* MgMnPt2 (Pmmm): HSE06 mean atomic volume 15.4 Å³ per atom
* Ge3Si (P-6m2): GFN1-xTB (tight binding) mean atomic volume 23.7 Å³ per atom
* β-WB (Cmcm), -2.4% uniaxial strain along [010]: PET-OMat-S (machine-learned potential) mean atomic volume 10.4 Å³ per atom; vs experiment: unstrained WB (I41/amd): volume 10.27 Å³/atom (diffraction)
* SrPtGa2 (R-3m): PBEsol mean atomic volume 21.7 Å³ per atom
* CuGa3P2Se2 (P-4m2): PET-OMAD-S (machine-learned potential) mean atomic volume 20.8 Å³ per atom
* HgMg2S3 (Cm): HSE06 mean atomic volume 23.8 Å³ per atom
* Fr2AgBiCl6 (Fm-3m): PBEsol mean atomic volume 30.7 Å³ per atom
* Pd5Ga (P-62m): PET-MAD-S 1.6 (machine-learned potential) mean atomic volume 14.8 Å³ per atom